First-principles data

With WC, we obtain for Ruddlesden-Popper Sr2SnO4 (I4/mmm) a theoretical electronic band gap of 2.8 eV. In the lab, Sr2SnO4 (Cmce) shows an optical gap of 4.6 eV (roughly, at an unstated temperature, by optical absorption).

Calculations on Zn4S2SeTe (Pmm2) ((010) biaxial strain, ε = -3%) with TPSS yield a theoretical electronic band gap of 1.2 eV.

Calculations on BaTiO2S (P4/mmm) (at 10 gigapascals) with HSE03 yield a theoretical electronic band gap of 1.3 eV.

Calculations on HgZnS2 (P3m1) (+1.6% uniaxial strain along [0001]) with GW (G0W0@PBE) yield a theoretical electronic band gap of 0.8 eV.

With LDA, we obtain for ferroelectric LiTaO3 (remark: doubtful: the k-points may have missed a band edge, or a crossing of bands) a theoretical electronic band gap of 3.7 eV. Measurements on it find a band gap of 4.8 eV (powder, UV-vis diffuse reflectance).

Calculations on GaAl2PAs2 (P3m1) (at 2 gigapascals) with HSE06@PBE yield a theoretical electronic band gap of 1.9 eV.

With GW (G0W0@PBEsol), we obtain for InAlN2 (P3m1) a theoretical electronic band gap of 1.9 eV. In the lab, Al0.5In0.5N (alloy, wurtzite, P63mc) shows an optical gap of 2.56 eV (film, sputtered on sapphire, degenerate n-type 10^20-10^21 cm-3, Burstein-Moss shifted).

Calculations on W3VS8 (Imm2) (+1% uniaxial deformation along [100]) with LDA yield a theoretical electronic band gap of 0.0 eV.

With GW (G0W0@PBE), we obtain for GaAl2As3 (I-4m2) (+2% uniaxial deformation along [001]) a theoretical electronic band gap of 1.9 eV.

With PBEsol, we obtain for RhCoNi2 (C2/m) a theoretical electronic band gap of 0.0 eV.

With WC, we obtain for Hf2CoCuSn2 (P3m1) a theoretical electronic band gap of 0.0 eV.

Calculations on a freestanding sheet of WMoTe4 (in-plane εxx = εyy = +2.4%) with HSE03 yield a theoretical electronic band gap of 1.3 eV.

Calculations on GeSiC2 (P3m1) with PBE yield a theoretical electronic band gap of 1.7 eV.

Calculations on wurtzite InN (-4.5% equibiaxial strain in (10-10), other strain components zero) with PBE+D3(BJ) yield a theoretical electronic band gap of 0.0 eV. Experimentally, unstrained InN (wurtzite, P63mc) has a band gap of 0.69 eV (0 K).

With HSE06, we obtain for a freestanding sheet of CdI2 a theoretical electronic band gap of 3.5 eV.

Calculations on Pt2TeSe3 (P2/m) (+2% biaxial strain in the (001) plane) with r2SCAN yield a theoretical electronic band gap of 0.0 eV.

With GFN1-xTB (tight binding), we obtain for W3HfS8 (P-6m2) a theoretical electronic band gap of 0.2 eV.

Calculations on Hf2SnGeO8 (Immm) with PBE0 yield a theoretical electronic band gap of 4.5 eV.

Calculations on MgHgTe10 (C2/m) (at 1 gigapascals) with PBE+SOC yield a theoretical electronic band gap of 0.0 eV.

Calculations on CoPtGeSi (Pm) ((001) biaxial strain, ε = +1.5%) with PBE yield a theoretical electronic band gap of 0.0 eV.

With PBE0@PBE, we obtain for SrAl2ZrO6 (Imm2) (at 3 gigapascals) a theoretical electronic band gap of 6.2 eV.

With HSE06, we obtain for CrRuO3 (R3c) (remark: not the ground state) a theoretical electronic band gap of 2.0 eV.

With LAK, we obtain for Pb2GeSiO8 (Cmm2) a theoretical electronic band gap of 0.4 eV.

With PBEsol, we obtain for Sn5Ge (Cm) ((010) biaxial strain, ε = +1.2%) a theoretical electronic band gap of 0.0 eV.

Calculations on high tridymite (SiO2) (+2.25% shear, axes [0001] and [1-100]) with HSE06@PBE yield a theoretical electronic band gap of 7.1 eV. In the lab, unstrained SiO2 (amorphous, fused silica) shows a band gap of 9.0 eV (298 K).

With LDA, we obtain for HfC (P63mc) a theoretical electronic band gap of 0.7 eV.

Calculations on Ga4TeSeS2 (P3m1) ((0001) biaxial strain, ε = -3%) with GW (G0W0@PBEsol) (remark: doubtful: the step to a band edge, which was taken from another method's bands, may not hold here) yield a theoretical electronic band gap of 0.7 eV.

With PW91, we obtain for RuIrSi4 (R-3m) (+1% equibiaxial strain in (0001), other strain components zero) a theoretical electronic band gap of 0.0 eV.

Calculations on Ba2Sn (Pnma) (+1.5% uniaxial deformation along [001]) with PBE yield a theoretical electronic band gap of 0.0 eV.

Calculations on PbBi2ZrO6 (R3) (R3 order with 20% unlike pairs) with HSE06 yield a theoretical electronic band gap of 2.8 eV.

With HSE06@PBE, we obtain for MgZnO2 (R-3m) a theoretical electronic band gap of 4.5 eV. Experiment gives Mg0.5Zn0.5O (alloy) a band gap of 4.5 eV (film).

Calculations on ZrTiN2 (Cmmm) with r²SCAN+rVV10 yield a theoretical electronic band gap of 0.0 eV.